Formula; Symmetry; Case; Functional; Remark; Result; measured
Ca3W2N6; I4/mmm; +1% biaxial strain in the (001) plane; SCAN; -; calculated band gap 0.00 eV; -
C6H9N5Pd; P-1; under 4 GPa pressure; rVV10; -; volume 8.5 Å³ per atom; C6H9N5Pd (P-1) at ambient pressure: volume = 10.02 Å³/atom (150 K, diffraction)
Nb2WRu4Co; C2/m; -; RPA@r²SCAN; -; formation energy -0.03 eV per atom; -
NbMoSeTe3; P-6m2; uniaxially strained by -1.5% along [1-100]; LAK; -; density of states within about 0.4 eV of the Fermi level 0.542 states/eV per atom; -
Fe5Ni2; C2/m; -; TM; -; net magnetic moment 2.03 μB per atom; -
Ta4C3P; R-3m; -; HSE06; without LO-TO splitting; highest zone-center phonon frequency 678 cm⁻¹; -
HfZrTiSe6; Cm; -; LDA; -; calculated band gap 0.00 eV; -
InAlB2P4; P3m1; biaxially strained by -3% in the (0001) plane; SCAN+rVV10; -; volume 16.0 Å³ per atom; -
PbGe3; P-4m2; -; PBEsol; -; volume 27.0 Å³ per atom; -
C6H5IN2; P-1; -; PET-MAD-S 1.6+D3(BJ) (machine-learned potential); -; formation energy -0.02 eV per atom; -
Mn3Al5; P4/mmm; -; rMS-RPBEl; -; formation energy -0.21 eV per atom; -
YInC3N6; Cm; -; PBEsol; -; "onset of strong absorption (10 per μm) 3.046 eV; reflectance at 589 nm 20.30 %; refractive index at 589 nm 2.639; extinction coefficient at 589 nm 0.054; refractive index at 193 nm 2.099; extinction coefficient at 193 nm 1.719"; -
Ca2Ag; Pnma; -; PET-OMAD-S (machine-learned potential); -; bulk modulus 25 GPa; -
Fe10Ga5Sn; Immm; -; r2SCAN; doubtful: it relaxed to a cell whose proportions differ from the given one's by over 8%; "density of states within about 0.4 eV of the Fermi level 0.511 states/eV per atom; spin polarisation near the Fermi level -38.60 %; largest spin moment on one atom 2.776 μB"; -
Cu2HgSc2S5; Cm; -; HSE06; -; calculated smallest direct gap 2.095 eV; -
Sn2In2Te5; P-3m1; P-3m1 order with 29% unlike pairs; HSE06; -; density of states within about 0.4 eV of the Fermi level 0.190 states/eV per atom; -
NbNi4Al; F-43m; -; HSE06; -; lowest optical phonon at the zone centre (negative if imaginary) -133.4 cm⁻¹; -
Ti2Cu3; I4/mmm; biaxially strained by +1% in the (001) plane; r2SCAN; doubtful; "energy relative to the unstrained cell 1.332 meV/atom; mean in-plane stress, positive in tension 1.353 GPa"; -
PbZnTe2; R3m; -; rVV10; -; lowest optical phonon at the zone centre (negative if imaginary) 21.47 cm⁻¹; -
C17H10N5O8S4; P-1; -; rMS-RPBEl; doubtful; mean electron effective mass 6.75 electron masses; -
Cs3RbK2As2; P3m1; in the Cs3RbK2Sb2 lattice; HSE06; -; calculated smallest direct gap 0.435 eV; -
TaZrCoSi2; C2/m; -; PBEsol; -; volume 14.7 Å³ per atom; -
MgCd3Zn2S6; P3m1; biaxially strained by -3% in the (11-20) plane; LDA; -; hole mass (harmonic mean over directions) 0.500 m_e; -
LaY2Sc3O9; Cm; -; MACE-MPA-0 (machine-learned potential); -; lowest optical phonon at the zone centre (negative if imaginary) 35.61 cm⁻¹; -
VMoO5; P4/n; -; SCAN; -; largest spin moment on one atom 0.967 μB; ordered moment = 0.41 μB (for V, 2 K, neutron powder diffraction)
InGa3PSb3; Amm2; biaxially strained by +1.5% in the (100) plane; PBE0; doubtful; extinction coefficient at 589 nm 0.334; -
Ti2Ag2CoCuAl2; P-4m2; -; LDA; -; volume 14.0 Å³ per atom; -
CH8N4O4S; P-1; -; r²SCAN+D3(BJ); doubtful; mean electron effective mass 5.60 electron masses; -
Co3Ni; I4/mmm; uniaxially strained by -1% along [110]; PBEsol; -; volume 10.4 Å³ per atom; -
MgVF6; P4/mmm; P4/mmm order with 33% unlike pairs; PBEsol; -; volume 14.4 Å³ per atom; -
Fe5Ga2Si; I4/mmm; biaxially strained by -1.5% in the (001) plane; PBEsol; -; volume 10.8 Å³ per atom; -
Cs2PtCl4IBr; I4mm; -; PBEsol; -; formation energy -1.26 eV per atom; -